First-principles data

When AgBiSe2 (P-3m1) is measured, the band gap is 0.6 eV (at an unstated temperature).
Q: What does HSE06@PBE give for rhombohedral AgBiSe2 [R-3m]?
A: The theoretical energy band gap is 0.73 eV.